Relaxed structures from a DFT study of interstitial B in NbO2 (I41/a)

They can include metastable forms and reference structures, such as a clean host or a free molecule. Learned potentials proposed many of the starting structures, and made any amorphous part.

A periodic cell (BNb64O128, charge +7), relaxed in r2SCAN:
193
Lattice="6.8629 6.8629 8.9857 -6.8629 6.8629 8.9857 0 -13.7257 5.9905" pbc="T T T"
Nb 1.567 1.699 2.763
O -0.372 -5.196 2.98
O 0.403 -1.618 2.988
O -0.355 1.661 3.046
O 1.703 3.072 4.305
O 1.681 -3.538 4.513
O -1.67 -3.232 4.492
O -1.757 -0.155 4.529
O 1.759 0.439 4.536
Nb -1.698 1.909 4.621
Nb 1.751 -1.475 4.688
O -0.182 -12.098 5.895
O 0.177 -8.546 5.935
Nb 1.837 -5.105 5.851
Nb -1.809 -1.683 5.878
O -0.154 1.746 5.99
O 3.783 1.835 6.04
Nb 1.847 2.08 6.004
O -0.172 -5.11 6.13
O 0.212 -1.628 6.104
O -3.253 1.803 6.059
Nb -1.69 1.634 7.345
Nb 1.711 5.07 7.333
Nb 1.717 -8.432 7.355
Nb -1.74 -4.962 7.38
Nb 1.761 -1.805 7.383
O 1.784 0.391 7.435
O 1.665 -10.439 7.543
O 1.731 -6.497 7.503
O 1.738 -3.718 7.518
O -1.724 -3.018 7.543
O -1.718 -0.297 7.503
O -1.651 -10.09 7.636
O -1.721 -6.997 7.575
O -1.628 3.642 7.562
O 1.634 3.08 7.738
Nb -5.017 5.304 7.676
Nb -1.526 -8.504 8.905
O -3.624 -1.592 8.914
O -3.156 1.82 8.903
O 3.206 5.026 8.878
Nb -1.517 5.19 8.853
O -3.11 -5.157 8.984
O 3.605 -5.155 8.964
O -0.373 -5.134 9.008
O 3.137 -1.636 9.014
O 0.402 -1.541 8.983
Nb 1.544 1.477 8.999
O -0.362 1.717 9.009
O 3.609 1.833 8.989
O -3.573 4.98 9.048
O 0.402 5.157 9.044
O 0.39 -8.528 9.068
Nb 1.558 -5.18 9.123
Nb -1.551 -1.651 9.14
Nb -5.056 1.691 9.12
Nb 5.111 5.173 9.128
Nb -5.096 -1.703 10.333
O 1.745 -3.617 10.369
O -1.739 -3.216 10.406
O -1.772 -0.114 10.422
Nb 5.118 1.747 10.388
Nb -5.095 5.098 10.38
O 1.811 6.991 10.43
O -5.061 7.068 10.39
O -1.698 -9.91 10.502
O -1.787 -7.165 10.501
O 1.761 -6.68 10.48
O 5.136 -0.265 10.452
O -5.16 0.334 10.481
O 1.754 2.986 10.461
O -5.218 3.098 10.477
O -1.7 3.836 10.506
O 5.248 3.751 10.488
O -1.739 6.568 10.461
O 5.197 6.551 10.483
O 1.757 0.338 10.589
Nb 1.778 4.918 10.617
Nb 1.746 -8.707 10.688
Nb -1.751 -5.228 10.671
O 5.2 -3.169 10.749
Nb 1.722 -1.699 10.702
Nb -1.733 1.911 10.656
Nb -5.281 -5.19 11.845
Nb 1.86 -5.169 11.836
Nb -1.827 -1.669 11.8
Nb 1.861 8.555 11.773
O 0.15 -8.546 11.908
O -0.18 1.744 11.949
O -3.293 1.766 11.926
O 0.23 5.148 11.895
O 3.325 5.126 11.915
O -3.772 -8.707 11.999
O 3.814 -5.225 11.984
O -0.167 -5.086 12.008
O -3.771 -1.709 11.994
O 3.275 -1.693 12.018
Nb 5.333 -1.595 11.957
O 3.766 1.709 12.006
O -3.745 5.204 12.004
O -3.264 8.616 12.016
O -0.144 8.647 12.029
O 3.784 8.557 12.008
O 3.331 -8.53 12.073
O -3.276 -5.118 12.091
O 0.186 -1.716 12.086
Nb -1.797 5.242 12.132
Nb -1.81 -8.533 12.188
Nb -5.3 1.76 12.221
Nb 1.83 1.754 12.219
Nb 5.334 5.182 12.207
Nb -1.709 -4.972 13.334
Nb -1.755 1.63 13.33
Nb 1.767 5.039 13.285
Nb -1.731 8.764 13.302
O 1.704 -6.601 13.409
O -5.201 -3.76 13.415
Nb 1.756 -1.918 13.36
O 1.671 7.082 13.402
O 5.271 -7.279 13.514
O -5.119 -6.555 13.481
O 1.794 -3.861 13.521
O -1.729 -3.025 13.484
O 5.157 -3.049 13.505
O -1.726 -0.306 13.475
O 5.147 -0.315 13.532
O -5.142 0.207 13.482
O 1.72 0.172 13.522
O -1.672 3.665 13.487
O 1.768 9.844 13.538
O -1.747 -6.992 13.572
Nb 5.156 -4.951 13.596
O -1.588 6.795 13.588
Nb -5.12 -1.829 13.661
Nb 5.174 1.64 13.698
O 1.702 3.173 13.755
Nb -1.544 5.187 14.793
Nb 1.722 8.318 14.849
O 3.672 -5.298 14.923
Nb 1.576 -5.3 15.027
O -0.341 -5.167 14.979
O -3.085 -5.09 14.976
O -3.603 -1.687 14.973
O 0.395 -1.725 14.967
O 3.126 -1.721 14.968
Nb 1.553 1.57 14.962
O -0.369 1.721 14.973
O 3.611 1.745 15.015
O -3.083 1.769 15
O 0.403 5.218 15.004
O 3.09 5.226 15.005
Nb -5.003 -5.06 15.082
Nb -1.542 -1.675 15.07
O -3.576 5.235 15.053
O -0.255 9.003 15.069
Nb 5.043 -1.68 15.222
B 0.02 10.283 15.814
Nb 5.174 -5.14 16.298
O 1.801 -3.722 16.28
O -1.702 -3.223 16.33
O -1.685 -0.182 16.427
O -1.686 3.825 16.38
O 1.755 0.227 16.513
O -1.689 6.507 16.507
O 1.667 7.271 16.488
O 1.324 9.987 16.495
O -1.283 10.568 16.484
Nb -1.711 -5.22 16.648
Nb -1.725 1.87 16.64
O 1.738 3.039 16.55
Nb 1.732 4.93 16.598
Nb 1.74 -1.746 16.658
Nb -1.781 8.377 16.671
Nb -1.833 -1.73 17.771
O -0.147 1.696 17.879
O 0.213 5.229 17.942
O 0.181 -1.847 18.029
O 3.284 -1.79 18.023
O -3.74 -1.707 18.022
O -0.248 8.542 17.988
O 0.289 12.005 17.968
Nb -1.804 4.985 18.089
Nb 1.838 1.58 18.189
Nb 1.759 -1.921 19.305
Nb -1.686 1.807 19.279
O -1.597 -0.246 19.379
O 1.669 3.204 19.483
O -1.749 -3.012 19.551
O 1.619 0.048 19.617
Nb -1.664 -1.459 20.849
O -0.368 1.632 21.013
O 0.387 5.192 20.963
O 0.322 -2.169 21.07

A periodic cell (BNb64O128, charge +3), relaxed in r2SCAN with forces of up to 0.12 eV/Å left:
193
Lattice="6.8629 6.8629 8.9857 -6.8629 6.8629 8.9857 0 -13.7257 5.9905" pbc="T T T"
Nb 1.552 1.709 2.795
O -0.378 -5.095 2.932
O 0.313 -1.759 2.926
O -0.387 1.751 3.015
O -1.732 -0.136 4.358
O 1.656 0.325 4.436
O 1.678 3.023 4.512
Nb -1.751 1.882 4.648
Nb 1.704 -1.619 4.654
Nb -1.863 -1.642 5.802
O -0.202 -12.05 5.921
Nb 1.861 -5.139 5.858
O -3.323 1.685 5.912
O 0.155 -1.707 6.031
O -0.221 1.662 6.002
O 0.184 -8.58 6.068
O -0.175 -5.096 6.064
Nb 1.819 1.618 6.086
O 3.754 1.69 6.058
Nb 1.671 5.065 7.247
Nb 1.764 -8.438 7.307
Nb 1.728 -1.905 7.303
Nb -1.811 1.593 7.305
Nb -1.715 -4.963 7.384
O -1.727 -3.032 7.443
O -1.663 -10.012 7.477
O -1.679 -7.096 7.46
O 1.704 -6.487 7.52
O 1.706 -3.837 7.549
O -1.724 -0.34 7.494
O 1.653 3.132 7.514
O 1.81 0.124 7.585
O -1.704 3.591 7.559
Nb -5.146 5.273 7.611
Nb 5.189 5.182 8.73
Nb -1.584 -8.524 8.796
Nb 1.478 1.618 8.836
Nb -1.545 5.159 8.807
O -3.583 -1.723 8.904
O 0.374 -1.728 8.934
Nb -5.052 1.702 8.884
O 0.383 -8.562 8.97
O -0.376 -5.176 8.977
O 3.54 -5.159 8.959
O -3.068 -5.136 8.97
O 3.108 -1.852 8.999
O -3.118 1.714 9.018
O -0.383 1.728 8.988
O 3.617 2.13 9.029
O 3.151 4.73 9.013
O 0.4 5.109 9.034
O -3.595 5.164 8.981
Nb -1.576 -1.71 9.141
Nb 1.589 -5.194 9.19
B 3.393 3.449 9.774
Nb -5.104 -1.617 10.314
Nb -5.081 4.986 10.339
O -1.718 -9.908 10.415
O -1.719 -7.241 10.446
O 5.108 -0.441 10.403
O -1.686 -0.153 10.411
O 1.806 0.336 10.427
Nb 5.155 1.45 10.414
O 4.712 3.68 10.409
O -1.754 3.796 10.427
O -1.721 6.531 10.432
O 5.082 6.538 10.424
O 1.693 -6.645 10.502
O 1.653 -3.717 10.5
O -1.711 -3.262 10.452
O -5.148 0.334 10.531
O -5.082 3.065 10.55
O 2.127 3.203 10.479
O -5.178 7.018 10.506
O 1.723 7.312 10.514
Nb 1.73 -8.759 10.561
Nb -1.765 -5.288 10.638
O -5.098 -3.603 10.589
Nb 1.716 -1.627 10.591
Nb 1.697 5.426 10.636
O 5.212 -3.148 10.67
Nb -1.755 1.87 10.65
O 0.171 -8.609 11.844
Nb -5.321 -5.173 11.813
Nb -1.844 -1.694 11.8
O -0.12 1.77 11.827
O 3.223 -8.655 11.938
O -0.182 -5.187 11.873
O 3.74 -5.115 11.892
O 3.277 -1.721 11.865
O 0.19 5.101 11.855
O -0.205 8.657 11.948
O -3.77 -8.596 11.986
O -3.766 -1.675 12.036
O 0.193 -1.679 12.014
O 3.785 1.627 11.98
O -3.243 1.706 11.999
O -3.772 5.155 11.978
O 3.197 5.253 11.983
O 3.729 8.674 11.951
Nb 1.812 9.007 11.984
Nb -1.841 -8.604 12.127
O -3.259 -5.186 12.055
Nb 1.839 -5.203 12.093
Nb 5.307 -1.714 12.146
Nb -1.836 5.174 12.08
Nb 5.258 5.197 12.058
O -3.304 8.6 12.064
Nb -5.28 1.69 12.152
Nb 1.85 1.744 12.173
O 4.893 -7.073 13.338
Nb -1.698 -4.996 13.326
Nb 1.759 -1.697 13.27
Nb -1.653 1.599 13.331
Nb 1.672 5.394 13.343
Nb -1.739 8.742 13.313
O 5.101 -3.201 13.429
O 5.172 -0.18 13.427
O -5.193 3.252 13.401
O 5.068 3.688 13.361
O -1.757 6.737 13.448
O 1.636 7.304 13.409
O -1.633 -7.047 13.468
O -5.188 -6.543 13.469
O -5.19 -3.794 13.451
O 1.737 -3.66 13.496
O -1.676 -3.073 13.463
O -1.674 -0.315 13.469
O -5.243 0.178 13.475
O 1.721 3.3 13.491
O -1.67 3.634 13.469
O 1.83 -6.728 13.583
Nb -5.165 -1.871 13.618
O 1.806 0.22 13.587
Nb 5.09 -5.15 13.653
Nb 5.143 1.766 13.703
O 1.664 9.944 13.698
Nb -1.566 5.197 14.719
Nb 1.533 -5.143 14.798
O -3.101 -5.183 14.9
O -3.6 -1.69 14.873
O 0.367 -1.679 14.888
Nb 5.016 -1.689 14.882
O -3.083 1.728 14.938
Nb 1.569 1.747 14.852
O -0.376 -5.182 15.027
O 3.108 -1.715 15.026
O -0.353 1.716 15.013
O -3.597 5.164 14.978
O 0.355 5.217 15.023
O 3.071 5.223 14.965
O -0.399 8.52 14.971
Nb -5.028 -5.155 15.121
O 3.582 -5.104 15.063
Nb -1.546 -1.691 15.111
O 3.621 1.714 15.053
Nb 1.538 8.547 15.236
O -1.72 3.798 16.24
Nb 5.135 -5.218 16.34
O 1.645 -3.706 16.267
O -1.768 -3.263 16.343
O 1.773 3.074 16.425
O -1.662 10.496 16.397
O -5.144 -3.596 16.483
O -1.763 -0.174 16.452
O 1.7 0.314 16.491
O -1.761 6.489 16.545
O 1.703 7.007 16.513
O 1.644 10.114 16.478
Nb -1.786 -5.246 16.639
Nb 1.684 -1.682 16.632
Nb 1.713 4.993 16.641
Nb -1.691 8.403 16.621
Nb -1.738 1.842 16.664
Nb -1.814 -1.717 17.782
O 3.315 -1.704 17.948
O -0.129 1.773 17.866
O -3.788 -1.728 17.972
Nb -1.833 4.738 17.956
O 0.172 5.091 17.999
O 0.124 -1.746 18.071
Nb 1.82 1.72 18.114
O -0.214 8.654 18.104
O 0.191 11.922 18.113
Nb 1.745 -1.832 19.25
Nb -1.703 1.707 19.276
O -1.735 -0.3 19.415
O -1.769 -3.061 19.498
O 1.78 0.185 19.453
O 0.378 -1.653 20.914
O 0.355 5.171 20.903
Nb -1.539 -1.692 21.016
O -0.378 1.646 21.026

A periodic cell (BNb32O64, charge +3), relaxed in r2SCAN with forces of up to 0.18 eV/Å left:
97
Lattice="-6.8629 -6.8629 -2.9952 -6.8629 6.8629 -2.9952 0 0 -11.981" pbc="T T T"
O -11.957 0.144 -16.418
O -10.635 -1.843 -14.919
O -10.121 1.688 -14.882
O -7.042 1.705 -14.911
O -6.688 5.124 -14.889
Nb -8.666 -1.686 -14.801
Nb -5.109 -1.615 -13.64
Nb -8.575 1.875 -13.614
Nb -5.138 4.984 -13.616
O -5.12 0.335 -13.455
O -5.148 3.034 -13.45
O -5.119 -3.609 -13.429
O -8.481 -3.248 -13.428
O -8.612 -0.149 -13.404
O -12.042 0.379 -13.383
O -8.559 3.817 -13.434
Nb -11.877 -1.482 -13.329
Nb -5.292 -5.153 -12.154
Nb -1.826 -1.713 -12.178
Nb -8.369 -1.716 -12.147
O -6.45 -1.724 -11.956
O -3.744 -1.719 -11.958
O -7.206 -5.148 -11.938
O -10.415 -1.73 -11.887
O -7.256 1.651 -11.908
Nb -5.308 1.658 -11.897
O -9.949 1.842 -11.936
O -3.251 1.817 -11.874
Nb -8.396 5.203 -11.898
O -6.439 5.223 -11.909
Nb -11.918 1.799 -11.79
Nb -1.619 1.611 -10.67
O -5.186 0.133 -10.568
O -12.117 0.162 -10.596
O -5.113 -3.803 -10.53
O -8.608 -3.065 -10.545
O -1.716 -0.328 -10.466
O -8.525 -0.365 -10.416
O -5.561 3.231 -10.427
O -8.153 3.634 -10.437
Nb -8.581 -4.972 -10.314
Nb -5.088 -1.888 -10.321
Nb -8.702 1.485 -10.34
B -6.86 3.431 -9.727
O -6.696 -1.821 -9.111
Nb -4.91 1.585 -9.117
O -3.056 1.756 -9.068
O -7.047 -5.036 -9.039
O -10.621 -1.701 -9.006
O -7.067 2.132 -9.026
O -6.663 4.73 -9.022
O -3.575 -1.8 -8.87
O -10.171 1.765 -8.913
Nb -8.675 -1.797 -8.806
Nb -5.223 -1.652 -7.674
O -8.499 -0.165 -7.606
O -1.662 -0.129 -7.582
Nb -8.652 1.89 -7.567
O -5.075 3.025 -7.566
O -8.658 3.84 -7.562
Nb -5.084 4.977 -7.563
O -11.997 0.304 -7.516
O -5.271 0.328 -7.536
O -5.244 -3.614 -7.328
O -8.599 -3.254 -7.323
Nb -12.013 -1.614 -7.296
Nb -5.35 -5.213 -6.126
O -3.805 -1.727 -6.055
Nb -8.434 -1.645 -6.128
Nb -1.946 -1.581 -6.129
O -3.29 1.658 -6.058
O -7.273 -5.17 -5.961
O -9.974 1.69 -6.016
O -7.265 1.72 -6.022
O -6.482 5.132 -6.028
O -10.475 -1.718 -5.933
O -6.524 -1.68 -5.94
Nb -5.315 1.699 -5.862
Nb -11.929 1.688 -5.823
Nb -8.431 5.171 -5.85
Nb -1.746 1.651 -4.668
O -5.148 0.162 -4.575
O -5.141 3.244 -4.58
O -8.605 3.608 -4.591
O -5.157 -3.809 -4.531
O -8.578 -3.035 -4.509
O -8.63 -0.32 -4.487
O -1.6 -0.327 -4.544
Nb -8.641 -4.959 -4.367
Nb -5.15 -1.895 -4.339
Nb -8.603 1.617 -4.299
O -7.037 -5.146 -3.163
Nb -5.041 1.693 -3.198
O -3.592 -1.661 -3.076
O -6.672 -1.701 -3.047
O -3.113 1.669 -2.987
O -1.725 -0.162 -1.535

A periodic cell (BNb32O64, charge +5), relaxed in r2SCAN with forces of up to 0.17 eV/Å left:
97
Lattice="-6.8629 -6.8629 -2.9952 -6.8629 6.8629 -2.9952 0 0 -11.981" pbc="T T T"
O -11.954 0.148 -16.432
O -10.629 -1.826 -14.963
O -10.122 1.698 -14.903
O -7.05 1.715 -14.935
O -6.693 5.128 -14.891
Nb -8.663 -1.699 -14.781
Nb -8.482 -5.171 -13.69
Nb -5.109 -1.616 -13.621
Nb -8.58 1.791 -13.637
Nb -5.131 4.99 -13.636
O -5.136 0.339 -13.452
O -5.151 3.04 -13.457
O -5.141 -3.605 -13.419
O -8.458 -3.25 -13.383
Nb -11.844 -1.484 -13.361
O -8.578 -0.156 -13.376
O -12.001 0.371 -13.383
O -8.514 3.776 -13.404
Nb -5.289 -5.162 -12.162
Nb -1.83 -1.72 -12.154
Nb -8.395 -1.714 -12.11
Nb -8.383 5.217 -12.096
O -9.956 1.833 -11.957
O -7.218 -5.259 -11.929
O -6.468 -1.724 -11.939
O -3.743 -1.724 -11.924
O -7.261 1.702 -11.904
Nb -5.306 1.671 -11.909
O -3.247 1.814 -11.89
O -6.437 5.231 -11.913
O -10.421 -1.75 -11.842
O -5.215 0.144 -10.58
O -12.094 0.186 -10.615
O -5.147 -3.804 -10.54
O -8.593 -3.123 -10.522
O -1.666 -0.301 -10.481
Nb -8.582 -5.015 -10.358
O -8.553 -0.359 -10.392
Nb -8.685 1.5 -10.373
O -5.567 3.251 -10.427
O -8.174 3.77 -10.431
Nb -5.092 -1.87 -10.312
B -6.878 3.506 -9.756
O -6.696 -1.824 -9.087
Nb -4.925 1.592 -9.114
O -3.052 1.67 -9.067
O -7.114 2.191 -9.059
O -7.071 -5.137 -9.04
O -10.616 -1.731 -9.002
O -10.146 1.865 -8.968
O -6.64 4.775 -9.015
O -3.528 -1.76 -8.852
Nb -5.057 -5.041 -8.826
Nb -8.669 -1.81 -8.803
Nb -5.189 -1.662 -7.673
O -8.512 -0.181 -7.589
O -5.325 0.331 -7.559
Nb -8.645 1.822 -7.601
O -5.088 3.032 -7.584
O -1.639 -0.387 -7.452
O -11.954 0.313 -7.536
O -8.615 3.843 -7.549
Nb -5.089 4.996 -7.543
O -5.274 -3.621 -7.323
O -8.601 -3.231 -7.272
Nb -12.024 -1.618 -7.307
Nb -5.348 -5.218 -6.117
O -3.798 -1.729 -6.054
Nb -8.422 -1.627 -6.091
O -3.282 1.568 -6.109
O -7.278 -5.176 -5.996
O -10.475 -1.715 -5.96
O -9.971 1.711 -6.041
O -7.265 1.719 -6.037
O -6.501 5.162 -6.036
O -6.52 -1.669 -5.944
Nb -1.944 -1.557 -5.901
Nb -5.308 1.694 -5.876
Nb -11.929 1.696 -5.829
Nb -8.446 5.171 -5.804
Nb -1.772 1.751 -4.685
O -5.154 0.163 -4.578
O -5.14 3.245 -4.6
O -8.594 3.617 -4.558
O -5.171 -3.805 -4.535
O -8.57 -3.027 -4.492
O -8.638 -0.329 -4.456
O -1.649 -0.293 -4.503
Nb -8.636 -4.953 -4.393
Nb -5.158 -1.888 -4.325
Nb -8.602 1.609 -4.339
O -7.037 -5.178 -3.184
Nb -5.046 1.701 -3.205
O -3.59 -1.675 -3.082
O -6.674 -1.691 -3.026
O -3.117 1.668 -2.99
O -1.738 -0.175 -1.505

A periodic cell (BNb32O64, charge +5), relaxed in r2SCAN with forces of up to 0.20 eV/Å left:
97
Lattice="-6.8629 -6.8629 -2.9952 -6.8629 6.8629 -2.9952 0 0 -11.981" pbc="T T T"
O -12.479 0.051 -16.622
O -10.539 -1.658 -15.006
O -10.272 1.578 -15.015
O -7.067 1.889 -14.962
Nb -8.852 4.775 -15.041
Nb -8.494 -1.676 -14.829
O -6.673 5.142 -14.781
Nb -8.696 1.862 -13.723
Nb -4.838 4.745 -13.7
B -6.801 6.079 -13.62
O -5.256 -3.604 -13.533
O -8.559 -3.258 -13.497
Nb -12.048 -1.562 -13.543
Nb -5.484 -1.568 -13.51
O -8.624 -0.114 -13.488
O -5.259 0.33 -13.499
O -12.108 0.386 -13.413
O -5.042 2.892 -13.283
O -8.611 3.823 -13.319
Nb -5.344 -5.188 -12.25
O -6.492 5.25 -12.309
Nb -8.42 -1.671 -12.205
O -7.291 1.692 -12.162
O -10.528 -1.629 -12.088
O -3.823 -1.775 -12.013
O -7.299 -5.144 -11.888
O -3.274 1.517 -11.877
O -9.934 1.789 -11.906
O -6.499 -1.703 -11.79
Nb -5.357 1.614 -11.701
Nb -8.459 5.156 -11.674
O -5.173 -3.844 -10.71
Nb -11.806 -1.62 -10.601
O -8.646 -2.996 -10.502
O -8.557 -0.357 -10.458
O -1.308 -0.385 -10.542
Nb -8.318 1.627 -10.47
Nb -1.751 1.696 -10.502
O -5.244 3.303 -10.503
O -5.146 0.085 -10.409
O -11.951 0.376 -10.446
O -8.441 3.587 -10.368
Nb -8.643 -4.956 -10.314
Nb -5.098 -1.905 -10.236
Nb -5.208 1.699 -9.113
Nb -8.445 5.21 -9.093
Nb -5.004 -4.904 -9.025
O -6.666 -1.817 -8.958
O -10.62 -1.718 -8.963
O -3.487 -1.679 -8.999
O -3.139 1.698 -9.004
O -7.063 -5.017 -8.916
Nb -8.61 -1.622 -8.882
O -9.92 1.621 -8.943
O -6.513 5.249 -8.773
O -7.221 1.633 -8.72
Nb -8.627 -5.027 -7.629
Nb -5.06 -1.891 -7.646
O -5.102 0.171 -7.559
O -11.991 0.202 -7.478
O -5.142 3.208 -7.531
O -8.548 -3.046 -7.429
O -8.512 -0.355 -7.419
O -1.672 -0.109 -7.448
Nb -8.757 1.802 -7.443
O -8.622 3.783 -7.435
O -5.032 -3.859 -7.267
Nb -5.312 1.649 -6.289
O -10.296 -1.679 -6.087
Nb -8.37 5.297 -6.093
O -6.443 -1.749 -6.049
O -3.649 -1.697 -6.013
O -10.056 1.566 -5.974
O -7.237 1.7 -5.964
O -6.498 5.211 -5.979
O -7.242 -5.201 -5.942
O -3.289 1.769 -5.936
Nb -5.329 -5.247 -5.842
Nb -8.35 -1.697 -5.713
O -5.203 3.066 -4.771
O -8.664 3.783 -4.77
O -5.137 0.39 -4.576
O -5.065 -3.72 -4.531
Nb -4.904 -1.602 -4.519
O -1.793 -0.195 -4.471
O -8.625 -3.206 -4.448
O -8.5 -0.208 -4.447
Nb -8.659 1.819 -4.339
Nb -5.069 4.989 -4.28
O -6.506 -1.691 -3.281
O -7.169 -5.156 -3.19
Nb -5.109 1.953 -3.097
O -3.798 -1.622 -2.978
O -3.135 1.758 -2.958
Nb -5.228 -5.15 -2.933
O -1.741 -0.426 -1.444
Nb -1.88 1.602 -1.347

A periodic cell (BNb32O64, charge +7), relaxed in r2SCAN with forces of up to 0.39 eV/Å left:
97
Lattice="-6.8629 -6.8629 -2.9952 -6.8629 6.8629 -2.9952 0 0 -11.981" pbc="T T T"
Nb -12.005 -1.418 -16.57
O -12.042 0.479 -16.472
O -10.677 -1.757 -15.087
O -10.167 1.861 -15.007
O -7.096 2.101 -14.977
O -7.057 -5.114 -14.894
Nb -8.716 -1.757 -14.876
O -5.261 2.945 -13.787
Nb -5.189 -1.725 -13.679
O -8.556 -0.173 -13.563
Nb -8.657 1.812 -13.579
O -11.972 0.274 -13.529
O -8.63 3.822 -13.513
O -8.665 -3.259 -13.434
O -5.294 0.275 -13.364
O -5.215 -3.731 -13.321
Nb -11.997 -1.682 -13.323
Nb -8.431 -1.692 -12.192
O -3.278 1.636 -12.112
O -7.264 -5.138 -12.007
O -6.54 -1.77 -11.956
O -3.827 -1.685 -12.002
Nb -1.964 -1.722 -12.015
O -9.952 1.641 -11.999
O -7.263 1.721 -12.017
O -6.501 5.121 -12.048
O -10.476 -1.705 -11.937
Nb -5.323 1.772 -11.886
Nb -5.355 -5.097 -11.765
Nb -11.914 1.707 -11.831
Nb -8.461 5.111 -11.776
O -8.624 -3.083 -10.663
O -5.229 0.232 -10.672
Nb -1.79 1.606 -10.589
O -1.604 -0.394 -10.549
O -5.118 3.211 -10.508
O -8.578 3.563 -10.51
O -5.127 -3.683 -10.448
O -8.592 -0.441 -10.445
O -12.009 0.181 -10.38
Nb -8.641 -5.054 -10.286
Nb -5.194 -1.691 -10.275
Nb -8.599 1.489 -10.322
O -6.977 -5.158 -9.163
Nb -5.065 1.646 -9.15
Nb -8.678 -2.107 -8.958
O -3.597 -1.638 -9.048
O -10.624 -1.782 -8.883
O -6.705 -1.728 -8.901
O -7.065 1.647 -8.89
O -3.142 1.597 -8.925
O -10.101 1.672 -8.894
O -6.642 5.075 -8.945
Nb -8.468 -5.077 -7.683
Nb -5.116 -1.582 -7.595
Nb -8.593 1.527 -7.595
Nb -5.121 5.106 -7.637
O -5.079 -3.591 -7.483
O -1.668 -0.236 -7.463
O -5.12 3.097 -7.53
O -8.552 3.64 -7.472
Nb -11.969 -1.405 -7.374
O -8.623 -0.43 -7.435
O -5.182 0.394 -7.372
O -12.06 0.479 -7.4
O -8.562 -3.118 -7.246
Nb -5.264 -5.098 -6.184
Nb -8.412 5.121 -6.219
Nb -1.842 -1.776 -6.107
O -10.537 -1.754 -5.993
O -6.533 -1.711 -5.996
O -10.003 1.734 -5.959
Nb -5.296 1.854 -6.048
O -7.175 -5.145 -5.935
O -3.759 -1.676 -5.915
O -7.245 1.749 -5.926
O -6.449 5.028 -5.897
Nb -8.441 -1.675 -5.789
O -3.31 1.783 -5.831
O -5.24 0.29 -4.65
O -5.156 -3.718 -4.629
O -8.612 -3.211 -4.523
O -1.551 -0.291 -4.543
O -8.612 3.813 -4.485
O -8.582 -0.216 -4.414
Nb -8.658 1.764 -4.36
Nb -8.509 -5.186 -4.315
Nb -5.126 -1.721 -4.304
O -5.267 2.926 -4.194
O -6.752 -1.789 -3.095
Nb -5.054 -4.751 -2.99
Nb -4.765 1.174 -3
O -2.941 1.453 -3.012
B -6.121 3.189 -2.986
O -6.513 4.62 -3.003
O -3.494 -1.609 -2.913
O -1.505 -0.396 -1.436
